Computed values

We ran r²SCAN on Lu4Pd3PtSi4 (space group C2, #5) and found that its energy of formation is -1.00 eV/atom.

We ran LAK on Ag4Ga4SSe7 (space group P1, #1) (remark: doubtful: it includes the strain energy of another functional's geometry) and found that its energy of mixing from AgGaS2 and AgGaSe2 in the Pna21 structure is 1.620 meV/atom.

We ran GGA-PBEsol on a (11-20)-oriented KP2RbZn2 surface (space group P-3m1, #164) (film thickness 10.1 Å) and found that its surface energy is 0.54 J/m2.

We ran r²SCAN on CeAl (space group Cmcm) and found that its net moment is 0.49 μB/atom. In experiments on it, the saturation moment per atom is 0.8 μB (in a saturating field, 2 K, magnetisation at 140 kOe).

We ran r²SCAN on sodium at the scandium position (site 3 of 3) in B-type scandia (space group C2/m) (1 of 12 replaced) and found that its lattice constant a is 13.40 Å, its lattice constant b is 3.228 Å, its lattice constant c is 8.003 Å, its mean distance from the doped site to its 6 nearest neighbours is 2.295 Å and its change in volume per atom is 1.329 %.

When Tl2TcFCl5 (space group I4mm) is calculated with r²SCAN, the energy of formation is -1.19 eV/atom.

When a (100)-oriented CuFSSr surface (space group P4/nmm, #129) (film thickness 17.5 Å) is calculated with HISS, the electron affinity is 1.63 eV.

We ran GGA-PBEsol on TiNb3 (space group P4/mmm) and found that its density of states within about 0.4 eV of the Fermi level is 1.520 states/eV per atom.

We ran r²SCAN on Ag7In3 (space group C2/m, #12) and found that its volume is 18.7 Å³/atom.

When Zr2SnPt3Se6Te6 (space group Cm) is calculated with rVV10, the density of states within about 0.4 eV of the Fermi level is 0.302 states/eV per atom and the energy of mixing from ZrPt2Se3Te3 and ZrSn2Se3Te3 in the P3m1 structure is -18.48 meV/atom.

We ran r2SCAN+rVV10 on Fe on the Co site (FeCo) in CoRb2Se2 (space group Ibam, #72) (substituted fraction x = 1/6) (remark: not the ground state) and found that its net spin moment of the cell is 19 μB and its largest spin moment on one atom is 3.519 μB.

We ran r2SCAN+SOC on C3Ge5Si5Sn3 (space group Pm, #6) and found that its density of states within about 0.4 eV of the Fermi level is 0.073 states/eV per atom.

We ran GGA-PBEsol on the (010) surface of Ti3Mo2Pt (space group Cmmm) (13.2 Å film) and found that its surface energy is 2.35 J/m2.

When a (11-20)-oriented InS2Te surface (space group R-3m, #166) (film thickness 13.2 Å) is calculated with GGA-PBEsol, the density of states within about 0.2 eV of the Fermi level is 0.275 states/eV per atom.

When Au on the Cu site (AuCu) in Cu2O3Sr (space group Cmmm, #65) (substituted fraction x = 1/12) is calculated with r²SCAN, the density of states within about 0.4 eV of the Fermi level is 0.292 states/eV per atom.

We ran r2SCAN+SOC on neutral Y on the Ga site (YGa) (8-fold site) in Ga3InPt4Y2 (space group P-4m2, #115) (30-atom cell, chemical potentials of the pure elements) (remark: doubtful: it includes the strain energy of another functional's geometry) and found that its defect formation energy is 0.08 eV.

When BaCuIrNi (space group R3m, #160) is calculated with HSE06 (remark: doubtful: it includes the strain energy of another functional's geometry), the energy of formation is -0.06 eV/atom.

We ran HSE12+SOC on a (010)-oriented Li2NbO3 surface (space group C2/m, #12) (film thickness 13.2 Å) (remark: doubtful: it includes the strain energy of another functional's geometry) and found that its surface energy is 1.73 J/m2.

We ran HISS on La2Rh3Si4Zn (space group P-4m2, #115) and found that its density of states within about 0.4 eV of the Fermi level is 0.471 states/eV per atom.

When a neutral Cu vacancy (VCu) (next to 8 Cu and 2 Zn) in Cu11YZn (space group P-1, #2) (26-atom supercell) is calculated with r²SCAN, the density of states within about 0.4 eV of the Fermi level is 0.364 states/eV per atom.

When Sr2HgP2 (space group Cmc21) is calculated with r²SCAN, the lattice constant a is 4.340 Å, the lattice constant b is 16.61 Å and the lattice constant c is 7.494 Å.

When As on the Se site (AsSe) (next to 4 Ca) in BaCa2MgSe4 (space group Cmcm, #63) (substituted fraction x = 1/16) is calculated with GGA-PBEsol, the calculated gap between filled and empty levels is 0.269 eV.

When a (010)-oriented double perovskite CoMnO6Y2 surface (film thickness 11.1 Å) is calculated with PET-OMat-S (machine-learned potential), the surface energy is 1.18 J/m2.

We ran r2SCAN+SOC on the (010) surface of Zr2Ta3Si4 (space group P21/c) (13.6 Å film) and found that its density of states within about 0.2 eV of the Fermi level is 0.429 states/eV per atom.